Computed values

potassium thallium vanadium fluoride (K2TlVF6) (Fm-3m) by PBE => density 3.874 g/cm³, mean nearest-neighbor separation 2.282 Å, unit cell dimension a 9.155 Å, average of the 6 shortest interatomic distances from the V site 1.957 Å
silver aluminum sulfide (AgAlS2) (P3m1) by PBEsol => density 4.625 g/cm³, mean nearest-neighbor separation 2.397 Å, unit cell dimension a 3.495 Å, c-axis lattice parameter 6.753 Å, shortest Ag–X distance (X any atom) 2.389 Å; vs experiment: a = 3.5, c = 6.84 Å (diffraction); AgAlS2 (chalcopyrite, I-42d): density 3.94 g/cm³
Pd8GeSi7 (Cm) by PBEsol => density 7.911 g/cm³, mean nearest-neighbor separation 2.435 Å, unit cell dimension a 12.21 Å, unit-cell edge length b 6.919 Å, c-axis lattice parameter 5.567 Å, lattice parameter β (conventional cell) 90.03 °
potassium lanthanum tin oxide (KLaSn2O6) (I-42m) by r2SCAN => density 6.392 g/cm³, mean nearest-neighbor separation 2.167 Å, unit cell dimension a 5.672 Å, c-axis lattice parameter 8.260 Å, average of the 6 shortest interatomic distances from the Sn site 2.062 Å
marcasite FeS2 (Pnnm) by r2SCAN => density 4.928 g/cm³, mean nearest-neighbor separation 2.213 Å, unit cell dimension a 4.428 Å, unit-cell edge length b 5.401 Å, c-axis lattice parameter 3.380 Å, average of the 4 shortest interatomic distances from the S site 2.232 Å; vs experiment: density 4.89 g/cm³ (marcasite, specific gravity), a = 4.445, b = 5.425, c = 3.386 Å (diffraction, on the paper's own axes)
Ta2RuAlPb4O12 (I4/mmm) by PBEsol => density 10.09 g/cm³, mean nearest-neighbor separation 2.090 Å, unit cell dimension a 5.613 Å, c-axis lattice parameter 15.78 Å, average of the 6 shortest interatomic distances from the Al site 1.929 Å
ReNbTe4 (P3m1) by rev-vdW-DF2 => density 8.422 g/cm³, mean nearest-neighbor separation 2.759 Å, unit cell dimension a 3.655 Å, c-axis lattice parameter 13.46 Å, average of the 6 shortest interatomic distances from the Nb site 2.803 Å
intermetallic PdFe (R-3m) by PBEsol => density 10.11 g/cm³, mean nearest-neighbor separation 2.647 Å, unit cell dimension a 2.675 Å, c-axis lattice parameter 12.90 Å, average of the 12 shortest interatomic distances from the Pd site 2.661 Å
Sr4Cl5F3 (P-43m) by r2SCAN => density 3.318 g/cm³, mean nearest-neighbor separation 2.849 Å, unit cell dimension a 6.639 Å, average of the 8 shortest interatomic distances from the Sr site 2.876 Å
PdCdSi (Fmmm) by PBEsol => density 8.196 g/cm³, mean nearest-neighbor separation 2.644 Å, unit cell dimension a 5.470 Å, unit-cell edge length b 7.935 Å, c-axis lattice parameter 9.221 Å, average of the 10 shortest interatomic distances from the Pd site 2.685 Å
intermetallic SnIn2 (Fm-3m) by PBE => density 6.029 g/cm³, mean nearest-neighbor separation 3.147 Å, unit cell dimension a 7.267 Å, average of the 8 shortest interatomic distances from the Sn site 3.147 Å
B20 MnSi (P213), +1.2% uniaxial strain along [110] by PBEsol => density 6.126 g/cm³, mean nearest-neighbor separation 2.264 Å, d_min(Si–first shell) 2.256 Å, maximum first-shell bond length around silicon 2.796 Å, average lateral strain -0.259 %; vs experiment: unstrained MnSi (P213): density 5.826 g/cm³ (X-ray)
lead germanide (PbGe) (F-43m) by PBE => density 6.947 g/cm³, mean nearest-neighbor separation 2.790 Å, unit cell dimension a 6.444 Å, average of the 4 shortest interatomic distances from the Pb site 2.790 Å
intermetallic AgPdCuBi (P3m1) by PBEsol => density 10.99 g/cm³, mean nearest-neighbor separation 2.695 Å, unit cell dimension a 3.238 Å, c-axis lattice parameter 8.104 Å, average of the 12 shortest interatomic distances from the Pd site 3.014 Å
ZnGeN2 (R3m) by PBE => density 5.753 g/cm³, mean nearest-neighbor separation 1.892 Å, unit cell dimension a 3.224 Å, c-axis lattice parameter 15.97 Å, average of the 4 shortest interatomic distances from the Zn site 2.018 Å
alpha-Sn (Fd-3m) by PBEsol => density 5.646 g/cm³, mean nearest-neighbor separation 2.831 Å, unit cell dimension a 6.537 Å, average of the 4 shortest interatomic distances from the Sn site 2.831 Å; vs experiment: density 5.8 g/cm³ (grey, cubic, 298 K), a = 6.49 Å (α (grey, cubic))